Crystal; Symmetry; Case; Method; Remark; Result; expt.
CaSn4; I4/mmm; -; DFT-LDA; -; ΔH_f -0.18 eV per atom; -
LiRh2NiC; P4/mmm; -; HSE06 hybrid DFT; -; cell volume per atom 11.7 Å3/atom; -
MgPb2SnSe2S2; P2/m; -; vdW-DF3-opt1; -; cell volume per atom 24.9 Å3/atom; -
YNb2Ge2; I4/mmm; -; PET-OMat-S (machine-learned potential); -; cell volume per atom 19.8 Å3/atom; -
Mg4Cu4AsP3; I4mm; -; DFT-LDA; doubtful: it includes the strain energy of another functional's geometry; ΔH_f -0.41 eV per atom; -
CaHgCl2; R-3m; -; r2SCAN meta-GGA; -; orientationally averaged effective hole mass (harmonic average) 1.335 m_e; -
NaBaAgSnTe3S; P1; -; DFT (PBEsol); -; "polycrystalline transverse sound velocity 1.451 km s⁻¹; Θ_D (elastic) 153.3 K"; -
α-B; -; at 7.5 GPa; DD-RSH-CAM; -; computed band gap 1.94 eV; B (phase not stated) at ambient pressure: band gap 1.55 eV (298 K)
K2SnH6; P-3m1; -; r²SCAN+D3(BJ); without LO-TO splitting; maximum zone-center phonon frequency (no LO-TO splitting) 1622 cm⁻¹; -
KLiF2; R-3m; -; DFT-LDA; -; computed band gap 5.10 eV; -
Hf2TiVN; P4/mmm; -; HSE06 hybrid DFT; without LO-TO splitting; maximum zone-center phonon frequency (no LO-TO splitting) 619 cm⁻¹; -
K2NaBi; P63/mmc; -3% biaxial strain in the (0001) plane, other dimensions held; MACE-MPA-0 (machine-learned potential); -; "E(ε) − E(0) 9.308 meV atom⁻¹; average in-plane stress (tensile positive) -1.266 GPa"; -
rock-salt SrO; Fm-3m; -; DFT (PBEsol); -; cell volume per atom 16.9 Å3/atom; volume 17.19 Å³/atom (298 K, diffraction)
In2Y6Ga3Si; I4mm; -; SevenNet-l3i5 (machine-learned potential); -; lowest zone-centre optic mode frequency (negative when imaginary) 36.32 cm⁻¹; -
VPt; P21/m; on the lattice of VNi; revTPSS; -; "electronic density of states near the Fermi level (within about 0.2 eV) 0.769 states/eV per atom; average v_F 3.941 10⁵ m/s"; -
Mg3NF3; Pm-3m; -; PET-OMAD-S (machine-learned potential); -; "VRH shear modulus G 85.74 GPa; VRH-averaged elastic modulus E 205.3 GPa; C11 226.5 GPa; C12 56.28 GPa; C44 86.18 GPa; isotropic Poisson ratio (VRH) 0.197"; -
MgRh5; P-62m; +2% biaxial strain in the (0001) plane, other dimensions held; r2SCAN meta-GGA; -; lowest zone-centre optic mode frequency (negative when imaginary) 107.4 cm⁻¹; -
ZrAuGe2; P4/mmm; -; HSE06 hybrid DFT; -; ΔH_f -0.39 eV per atom; -
TiNb2Mo3; Cmm2; +2.4% biaxial strain in the (100) plane; DFT (PBEsol); -; lowest zone-centre optic mode frequency (negative when imaginary) 63.37 cm⁻¹; -
Sc5AlN6; P2/m; -; r2SCAN meta-GGA; without LO-TO splitting; maximum zone-center phonon frequency (no LO-TO splitting) 700 cm⁻¹; -
zincblende GaN; F-43m; +3% biaxial strain in the (110) plane; LAK; -; "E(ε) − E(0) 25.14 meV atom⁻¹; average in-plane stress (tensile positive) 11.61 GPa"; -
Pt3TeS3Se2; P3m1; -; rVV10; -; "electronic density of states near the Fermi level (within about 0.2 eV) 0.231 states/eV per atom; VRH shear modulus G 33.22 GPa; VRH-averaged elastic modulus E 83.22 GPa; C11 167.2 GPa; C12 54.75 GPa; C13 36.18 GPa"; -
Ag4Au2TaNbS8; P-4m2; -; r²SCAN+SOC; -; cell volume per atom 27.1 Å3/atom; -
davemaoite (CaSiO3); Pm-3m; +4.5% biaxial strain in the (110) plane, other dimensions held; optPBE-vdW; without LO-TO splitting; maximum zone-center phonon frequency (no LO-TO splitting) 622 cm⁻¹; -